Computed values

HSE06 predicts that VCoGe (space group P63mc) has a calculated band gap of 0.0 eV.

HSE06+D3 predicts that rhombohedral P (space group R3̄m, no. 166) has a calculated band gap of 3.7 eV. Experiment gives P (black phosphorus, Cmce) a band gap of 0.3 eV (direct).

PET-OMat-S (machine-learned potential) gives rhombohedral K₃Ag₃As₂ (space group R3̄m, no. 166) a volume of 29 Å³ per atom. Experiment gives it a volume of 27.64 Å³/atom (diffraction).

GGA-PBEsol predicts that rhombohedral Mg₂IrCuO₆ (space group R3, no. 146) has a calculated band gap of 0.0 eV.

GGA-PBEsol gives YZn2O6 (space group P-31m) an extinction coefficient at 589 nm of 2.719 and an extinction coefficient at 193 nm of 0.292.

LDA gives rhombohedral HgAsP (space group R3m, no. 160) (remark: doubtful: it includes the strain energy of another functional's geometry) a formation energy of 0.1 eV per atom.

HSE06 gives Zr2Ti2C3N (space group R-3m) a density of states within about 0.2 eV of the Fermi level of 0.175 states/eV per atom.

HSE06 predicts that tetragonal Sn₃Pb₅O₈ (space group I4mm, no. 107) (remark: doubtful) has an onset of strong absorption (10 per μm) of 3.313 eV.

PBEsol+U predicts that tetragonal EuAgAl₃ (space group I4mm, no. 107) has a net magnetic moment of 1.4 μB per atom.

PBEsol+DMFT gives Y3Co2In3 (space group P-62m) a largest lasting moment of a d shell in the paramagnet of 0.373 μB, a largest instantaneous moment of a d shell of 1.474 μB and a mass enhancement of the quasiparticles of 1.365.

HSE06+BSE gives rhombohedral Mg₂InSbO₆ (space group R3, no. 146) a reflectance at 589 nm of 11.12 % and a refractive index at 589 nm of 2.001.

HSE06 gives trigonal Li₂Ta₂SeTe₃ (space group P3m1, no. 156) (at 2 GPa) a calculated band gap of 0.9 eV.